ZnHfO3 (R3c) was studied in DFT-PBE, where its lowest ω_opt(Γ) (< 0 if imaginary) equals 62.97 cm⁻¹. Within hybrid DFT (HSE06), half-Heusler TiPtGe (F-43m) is found to have a computed direct band gap of 2.600 eV. Within DFT (r2SCAN), GaAlPSb (Pmm2) (remark: without LO-TO splitting) is found to have a maximum zone-center phonon frequency (no LO-TO splitting) of 397 cm⁻¹. R8 silicon (R-3) (+1% [0001] uniaxial strain) was studied in DFT-PBEsol, where its lowest ω_opt(Γ) (< 0 if imaginary) equals 119.2 cm⁻¹. Within rev-vdW-DF2, ordered PbS0.5Se0.5 (Amm2) is found to have an average electron effective mass of 0.16 m₀. Fe2CSe (Pmc21) (on the lattice of Fe2CTe) was studied in DFT-PBEsol (remark: doubtful), where its DOS within ~0.2 eV of EF equals 0.861 states/eV per atom. Within PBE+U, RbZnCoF6 (Imma) is found to have a formation energy of -2.6 eV atom⁻¹. Re3Mn3Pt2 (Amm2) was studied in DFT-PBEsol (remark: doubtful), where its DOS within ~0.2 eV of EF equals 0.465 states/eV per atom. Within MACE-MPA-0 (machine-learned potential), magnesium antimonide (Mg3Sb2) (Pn-3m) is found to have a V/N of 30 Å³/atom. In the lab, Mg3Sb2 (P-3m1) shows a volume of 26.18 Å³/atom (diffraction). Within DFT (LDA), rock-salt CaSe (Fm-3m) (+2.25% shear strain between [001] and [110]) is found to have a computed band-gap energy of 1.9 eV. When unstrained CaSe (NaCl structure, Fm-3m) is measured, the band gap is 3.85 eV (2 K, indirect, X-Gamma). shandite-type Ni3Tl2S2 (biaxial ε∥ = +1.5%, (10-10) plane) was studied in DFT-PBEsol, where its computed band-gap energy equals 0.0 eV. Within rVV10, Bi8Te9 (R-3m) (biaxial ε∥ = -1%, (0001) plane) is found to have a V/N of 36 Å³/atom. When unstrained Bi8Te9 (R-3m) is measured, the volume is 34.02 Å³/atom (diffraction). lanthanum orthophosphate (LaPO4) (Cmcm) was studied in DFT-PBE, where its computed band-gap energy equals 3.9 eV. Experimentally, LaPO4 (P21/c) has a band gap of 8.7 eV. aluminum arsenide (AlAs) (biaxial ε∥ = -1%, (001) plane) was studied in GW (G₀W₀@PBE), where its computed direct band gap equals 2.529 eV. Experiment gives unstrained AlAs (cubic, F-43m) a smallest direct gap of 2.95 eV. boron nitride (BN) (F-43m) (-2.4% [110] uniaxial strain) was studied in DFT (r2SCAN) (remark: without LO-TO splitting), where its maximum zone-center phonon frequency (no LO-TO splitting) equals 1104 cm⁻¹. Experimentally, unstrained BN (F-43m) has a highest zone-centre phonon of 1054 cm⁻¹. Within DFT-PBE, Pb3ZnSSe3 (R3m) is found to have an average electron effective mass of 0.32 m₀. CoNiAl2 (P4/mmm) (at 6 GPa) was studied in DFT-PBE, where its DOS within ~0.2 eV of EF equals 0.576 states/eV per atom and its Fermi velocity averaged over the Fermi surface equals 3.687 10⁵ m/s. Within hybrid DFT (HSE06), LuSi2NbO8 (I-4m2) is found to have a computed band-gap energy of 4.2 eV. Within PBE+SOC, In2Ag3Sn2 (C2/m) is found to have a DOS within ~0.2 eV of EF of 0.340 states/eV per atom. Ti2TaMoSi4 (Pmm2) (biaxial ε∥ = -1.5%, (001) plane) was studied in DFT-PBEsol, where its V/N equals 15 Å³/atom. Within PET-OMat-S (machine-learned potential), ErS (Fm-3m) (remark: not the ground state) is found to have a V/N of 20 Å³/atom. Experimentally, it has a volume of 20.15 Å³/atom (diffraction). IrLi3N (Pm-3m) was studied in DFT (r2SCAN), where its net magnetic moment μ equals 0.6 μB/atom. Within DFT-PBEsol, MgCdNF (P3m1) (under 1.5 GPa) is found to have a V/N of 15 Å³/atom. W2SSeTe2 (P3m1) (under 2 GPa) was studied in rev-vdW-DF2, where its average electron effective mass equals 0.45 m₀. chalcopyrite copper aluminum sulfide (I-42d) (with the lattice vectors of CuGaS2) was studied in PBE+D3(BJ), where its average electron effective mass equals 0.21 m₀. Experimentally, unstrained CuAlS2 (I-42d) has an electron mass of 0.12 m_e (single crystal, exciton reflectivity analysis). Ag3Bi2AsS6 (P-3m1) was studied in PET-OMat-S (machine-learned potential), where its formation energy equals -0.1 eV atom⁻¹. Cd2Zn6S7Se (P3m1) was studied in Stillinger-Weber (force field), where its V/N equals 21 Å³/atom. Within DFT-PBEsol, InSn (P63/mmc) is found to have a V/N of 28 Å³/atom. Within PBE+D3(BJ), aluminum nitride (AlN) (biaxial ε∥ = +0.75%, (0001) plane) is found to have a strain energy Es of 1.639 meV/atom and a mean biaxial stress (tension positive) of 3.328 GPa. ordered Mg0.5Zn0.5O (P3m1) was studied in DFT-PBEsol, where its stiffness matrix element C33 equals 171.5 GPa and its stiffness matrix element C44 equals 43.19 GPa. A free-standing 2D crystal of zirconium diselenide (ZrSe2) was studied in HSEsol, where its ionization potential equals 6.2 eV. SiWO5 (Pm) (biaxial ε∥ = +1%, (001) plane) was studied in HSE06@PBE, where its computed band-gap energy equals 4.2 eV.